First-principles data

compound  space group  system  method  remark  highest optical phonon frequency at Γ [1/cm]  lab value
D022 Al$_{3}$Nb  I4/mmm, No. 139  -2.4% biaxial strain in the (110) plane, other dimensions held  hybrid DFT (HSE06)  without LO-TO splitting  409  -
wolframite-type NbO$_{4}$Sc  -  -  r²SCAN+D3(BJ)  without LO-TO splitting  827  -
Mg2Cd2STe3  Pmm2  -  DFT (r2SCAN)  without LO-TO splitting  326  -
AuBaGe  P$\bar{6}$m2, No. 187  -  hybrid DFT (HSE06)  without LO-TO splitting  169  -
ordered Sc$_{0.6}$Ga$_{0.4}$N  R$\bar{3}$m, No. 166  -  DFT-PBEsol  without LO-TO splitting  666  -
PtTiZr$_{2}$  P4/mmm, No. 123  -  PET-OMAD-S (machine-learned potential)  without LO-TO splitting  204  -
SrLiZn  P4/nmm  on the lattice of SrMgZn  PET-OMat-S (machine-learned potential)  without LO-TO splitting  269  -
NiLuZn  P-62m  -  DFT-PBEsol  without LO-TO splitting  227  -
HKS  P2$_{1}$/m, No. 11  -1.2% biaxial strain in the (001) plane  DFT (r2SCAN)  without LO-TO splitting  2652  -
InOTi$_{2}$  P6$_{3}$/mmc, No. 194  -  SG4  without LO-TO splitting  480  -
LiMg2AlTe4  I-42m  at 1.5 GPa  DFT (r2SCAN)  without LO-TO splitting  335  -
Cu$_{2}$S$_{4}$SnZn  I$\bar{4}$, No. 82  +3% uniaxial strain along [001]  DFT (r2SCAN)  without LO-TO splitting  342  unstrained Cu2S4SnZn (I-4): highest zone-centre phonon 352 cm⁻¹ (single crystal, polarised Raman scattering)
ordered Rb$_{0.5}$K$_{0.5}$ZnP  P$\bar{3}$m1, No. 164  -  hybrid DFT (HSE06)  without LO-TO splitting  316  -
O$_{2}$PdRb$_{2}$  Immm, No. 71  -  DFT (LDA)  without LO-TO splitting  526  -
ordered ZrPdAgIn$_{0.5}$Al$_{0.5}$  P$\bar{4}$m2, No. 115  -  DFT-PBEsol  without LO-TO splitting  246  -
ordered W$_{2.5}$Mo$_{0.5}$Si  P$\bar{4}$m2, No. 115  -  PET-MAD-S 1.6 (machine-learned potential)  without LO-TO splitting  323  -
SiTaTi  I4/mmm, No. 139  -  hybrid DFT (HSE06)  without LO-TO splitting  426  -
BaAgGa3  I4mm  +2.4% biaxial strain in the (001) plane, other dimensions held  hybrid DFT (HSE06)  without LO-TO splitting  159  -
B$_{3}$CMo$_{6}$  Amm2, No. 38  -0.5% biaxial strain in the (001) plane  DFT (r2SCAN)  without LO-TO splitting  583  -
ordered Sc$_{0.6}$Al$_{0.4}$N  Immm, No. 71  -  DFT-PBEsol  without LO-TO splitting  705  -
AlC$_{2}$W$_{2}$  Immm, No. 71  -  hybrid DFT (HSE06)  without LO-TO splitting  732  -
B2 FeSi  -  at 9 GPa  DFT (r2SCAN)  without LO-TO splitting  368  FeSi (cubic B20, P213) at ambient pressure: highest zone-centre phonon 454 cm⁻¹ (single crystal, 4 K, far-infrared reflectivity)
MgCd3Zn2Se6  P3m1  +1.6% biaxial strain in the (11-20) plane  PET-OMat-S (machine-learned potential)  without LO-TO splitting  286  -
Sb2Se2Te  R3m  -3% uniaxial strain along [0001]  rVV10  without LO-TO splitting  176  -
YVSe4  I41/a  -  AM05  without LO-TO splitting  345  -
BiRhF6  R-3  -  DFT (r2SCAN)  without LO-TO splitting  561  -
GaO$_{4}$V  I$\bar{4}$, No. 82  -  DFT (r2SCAN)  without LO-TO splitting  990  -
FeNiPt$_{2}$  P4/mmm, No. 123  +1% biaxial strain in the (001) plane, other dimensions held  PET-OMat-S (machine-learned potential)  without LO-TO splitting  210  -
TiTa2NbC2  Pm  -  DFT-PBEsol  without LO-TO splitting  684  -
BeO  P6$_{3}$/m, No. 176  -  DFT-PBEsol  without LO-TO splitting  1046  BeO (bromellite, P63mc): highest zone-centre phonon 1097 cm⁻¹ (Raman)
Ti4AgSiN2  P-6m2  -  PET-OMat-S (machine-learned potential)  without LO-TO splitting  584  -
C15 Cr$_{2}$Nb  -  +1% biaxial strain in the (001) plane  DFT (r2SCAN)  without LO-TO splitting  404  -